Cu2Ti5O11 (P-1, no. 2) by r2SCAN => calculated E_g 1.3 eV
Hf4Pt4InSb3(221) surface (P-43m, no. 215) by r2SCAN => γ_surf 1.2 J/m2
Pd4In3Ge (R3, no. 146) by PBEsol => rigidity modulus 46 GPa, modulus of elasticity 123 GPa
Sr9Lu3ScGa2O18 (P-3), (2-1-11) surface by r2SCAN => γ_surf 1.2 J/m2
LaCu2Si (P6_3/mmc, no. 194) by r2SCAN => bulk modulus B_0 94 GPa
CsIr2Si2 (I4/mmm), no spin by r²SCAN+rVV10 => V/N 24 Å³ per atom
tetragonal barium tungsten oxide by HSE06 => calculated smallest direct gap 6.39 eV
Li2SrSiSe4 (I-42m, no. 121) by r2SCAN => bulk modulus B_0 39 GPa
Gd25Rh53 (P-6m2) by r2SCAN => E_f -0.7 eV per atom
Rb2MgSe2 (Ibam, no. 72) by r²SCAN+rVV10 => mass per unit volume 3.53 g/cc, energy relative to competing phases -34 meV atom⁻¹, E_coh 3.23 eV per atom
CaHf2N2(0001) surface (R-3m, no. 166) by r2SCAN => γ_surf 1.5 J/m2
MoTeO6 (P2_1/c, no. 14), Cu in an interstitial position by r2SCAN (remark: may include the filling of a band) => binding energy of a single interstitial Cu atom -0.37 eV
Fe3Ga4 (C2/m) by r2SCAN => net spin moment 0.0 Bohr magnetons per atom [measured: net moment = 0.643 μB/atom (at a low temperature, from the saturation magnetisation, on a single crystal)]
Mg6GeO8 (Cmmm, no. 65) by HSE06 => E_f -2.6 eV per atom
antimony selenide bromide (P2_1/m, no. 11) by r²SCAN+D4 => sliding energy barrier 1.06 meV Å⁻², interlayer slip barrier (harder-to-shear interface if there are two) 1.06 meV Å⁻²
Y2NiSb2(105) surface (I-42d, no. 122), NM calculation by r²SCAN+rVV10 => γ_surf 1.3 J/m2
LiBeVO4 (I-4), neutral O vacancy by r²SCAN with the RPA's correction => oxygen vacancy energy E_vac with the random-phase approximation (RPA) correction 5.57 eV
Mg4Sc3Sb2N9 (C2/m, no. 12) by r²SCAN+rVV10 => rigidity modulus 149 GPa, modulus of elasticity 352 GPa
La2TiN3(013) surface (Immm, no. 71) by r2SCAN => IP 2.9 eV
LiZr2O3 (P6_3/mcm, no. 193) by r2SCAN => net spin moment 0.0 Bohr magnetons per atom
CsSc10Te12 (P2_1/m, no. 11) by r2SCAN => V/N 30 Å³ per atom
Ca7BeMn8Te8O48 (P3) by HSE06 (remark: the magnetic order is undecided) => net spin moment 0.0 Bohr magnetons per atom
Mn9Pt2B8 (Pbam, no. 55) by r2SCAN => γ (most stable face and termination) 2.11 J/m2
CaHfN2 (P6_3/mmc, no. 194) by r2SCAN => E_f -1.8 eV per atom
CsTaAs2 (C2/c) by r2SCAN => rigidity modulus 6 GPa, modulus of elasticity 15 GPa
Pd13Be11Zn2 (Cmmm, no. 65) by PBEsol => V/N 11 Å³ per atom
TiVSb4(211) surface (P4/mcc, no. 124) by r2SCAN => WF 4.3 eV
Ag3V2O8 (P-1, no. 2) by r²SCAN+U (remark: the magnetic order is undecided) => largest atomic magnetic moment 0.24 μB, net magnetization 0.06 T, magnitude of the spin polarization at the Fermi level 89 %, ferromagnetic stabilization energy relative to the lowest competing magnetic order 2 meV per magnetic atom
lithium hexachlorozirconate (P4_2/mnm, no. 136) by r²SCAN+rVV10 => E_f -2.2 eV per atom
CaPb2S3 (Immm), neutral S vacancy by r²SCAN+rVV10 => change in total cell magnetization due to one vacancy 0.00 μB
ZnAlAsS (Pca2_1, no. 29) by HSE06 => calculated smallest direct gap 2.99 eV, calculated SOC-corrected band gap 2.91 eV
BaScGe (I4/mmm) by r2SCAN => mass per unit volume 4.63 g/cc, energy relative to competing phases 78 meV atom⁻¹, E_coh 3.98 eV per atom, D(E_F) 0.23 per eV per atom